With HSEsol, we obtain for zinc-blende cadmium selenide a magnetic moment per atom of 0.0 μB per atom.
In the lab, FePt (P4/mmm) shows a formation enthalpy of -45.9 kJ/mol (give or take 0.02). Calculations on L10 FePt (P4/mmm) with DFT-r2SCAN yield a formation energy of -0.3 eV per atom.
With DFT-r2SCAN, we obtain for the (11-1) surface of Cu2MgHfO4 (P2/m) a valence band maximum below the vacuum level of 4.8 eV.
Calculations on rhombohedral K1 S2 Tb1 (R-3m, rhombohedral) with DFT-HSE06 (remark: 4f levels left out) yield a computed smallest valence-to-conduction band separation at the same k-point of 3.95 eV.